DFT results

Crystal; Symmetry; System; experimental value; Functional; Remark; Result
cubic ReO3; -; wavelength: 633, thickness: 10; -; r2SCAN, for the best-conducting or the mean polarisation; -; energy of the lowest-lying plasmon mode for the most conducting or the mean polarization 2.32 eV
Na2SrSbH; No. 51; -; -; r2SCAN+rVV10; -; atomic volume 24 Å³/atom
anti-litharge CuI; -; -; CuI (F-43m): volume = 27.74 Å³/atom (diffraction); r2SCAN+D4; -; atomic volume 27 Å³/atom
uranium zirconium tin antimonide U2Zr3SnSb3; No. 193; -; -; r²SCAN; -; "maximum local moment m_max 2.39 μB; magnetization 0.00 T; modulus of the electron spin polarization P(EF) 0.0 %; E(lowest non-FM order) − E(FM) -8.3 meV per magnetic atom"
Hf2BBi; No. 194; -; -; r²SCAN; -; magnetization M 0.0 μB/atom
mercury molybdenum oxide HgMoO4; No. 15; -; -; r²SCAN; -; "hole effective mass in the heaviest direction 3.07 mₑ; separation ΔE between the top valence band and the next lower band at the hole band edge 0.07 eV; smallest vertical gap to the next band up among states near the conduction band edge 0.08 eV; smallest separation ΔE_min to the next band for near-edge hole states 0.00 eV; energy separation between the CBM and the opposite-spin conduction band edge 0.00 eV; energy separation between the VBM and the opposite-spin valence band edge 0.00 eV"
LaMgSb2; P4/nmm; -; -; r2SCAN+rVV10; -; "maximum local moment m_max 0.10 μB; magnetization 0.04 T; modulus of the electron spin polarization P(EF) 37 %; E(lowest non-FM order) − E(FM) 14 meV per magnetic atom"
sodium holmium nickel boride NaHo3Ni4B16; No. 119; -; -; PBEsol; 4f moments left out; magnetization M 0.0 μB/atom
Sn2Sb2Te3Se2; No. 164; -; -; r2SCAN+rVV10; -; calculated E_gap 0.4 eV
AlB2-type ScB2; -; -; -; phonons alone in r2SCAN, at 300 K; -; r2SCAN electron mean free path at 300 K 13.5 nm
SeO2; No. 19; -; -; HSE06; -; calculated smallest direct band-gap energy Eg,dir 4.82 eV
osmium germanide Os2Ge3; No. 60; -; -; r2SCAN+rVV10; -; "min ω_opt(Γ) 59 cm⁻¹; maximum phonon frequency ω_max at Γ (with NAC) 336 cm⁻¹; average frequency of the IR-active modes 86 cm⁻¹"
KAlTe2; I-42d; -; -; a calculation of effective masses (r2SCAN on HSE06's structure, without spin-orbit coupling); -; "average hole effective mass (r2SCAN) 0.74 mₑ; electron density-of-states effective mass 0.31 mₑ; effective electron mass mn* in the direction of lowest mass 0.30 mₑ; largest principal value of the conduction-band effective mass tensor 0.38 mₑ; energy of the next band above the CBM at the same k-point, relative to the CBM 0.54 eV; m*_DOS,h 0.73 mₑ"
CuBr-IV; -; -; -; HSE06+D3; -; magnetization M 0.0 μB/atom
rubidium potassium lutetium fluoride RbKLuF5; No. 12; -; -; r2SCAN+rVV10; -; atomic volume 17 Å³/atom
Y3Cu3Sb4; I-43d; -; -; r2SCAN, harmonic; -; "upper-to-lower edge frequency ratio of the lowest phonon band gap (r2SCAN, 1 if no gap) 1; max. phonon freq. (r2SCAN) 207 cm⁻¹; minimum optical phonon frequency at q = 0 (r2SCAN, imaginary given as negative) 77 cm⁻¹; Sb phonon band center from r2SCAN 124 cm⁻¹; 1D u_rms(Sb) at 298 K (r2SCAN) 0.076 Å; 1D u_rms(Sb) at 0 K (r2SCAN) 0.0354 Å"
TiNF; P4/nmm; -; -; r2SCAN+D4; -; "ρ 3.95 g/cm^3; N(EF) 0.033 per eV per atom"
Sc2Re2C3; C2/m; -; -; r²SCAN; -; "spin polarization P of the electric current (P < 0 for minority spin) 0.0 %; minimum plasma frequency over all directions 3.39 eV; free-carrier plasma frequency along the direction where it is highest 4.33 eV; mean ρλ 15.9 10⁻¹⁶ Ω m²; ρ × λ (best axis) 13.2 10⁻¹⁶ Ω m²; resistivity times electron mean free path along the axis where the product is largest 21.9 10⁻¹⁶ Ω m²"
V-Sn compound V3Sn; No. 223; -; -; r²SCAN; -; magnetization M 0.0 μB/atom
alumotantite (AlTaO4); -; -; -; DD-r2SCANH with spin-orbit coupling; -; calculated E_gap 5.8 eV
strontium nickel antimonide SrNi2Sb2; No. 139; -; -; r2SCAN+rVV10; -; "spectral width of the transparent region above the lowest plasmon frequency 0.00 eV; hyperbolic bandwidth 0.00 eV; chroma 16; CIE 1976 lightness (L*) 75; color coordinate a* 2; CIE b* 16"
zirconium ruthenium antimonide Zr2Ru3Sb2; No. 160; -; -; r²SCAN; -; calculated smallest direct band-gap energy Eg,dir 0.98 eV
RbKF6; I422; -; -; r2SCAN+rVV10; -; "ρ 3.04 g/cm^3; ΔE vs. competing phases 21 meV/atom; crystal binding energy relative to isolated atoms 2.47 eV/atom"
Ba-Mg-Ga compound BaMgGa3; No. 119; -; -; r²SCAN; -; atomic volume 24 Å³/atom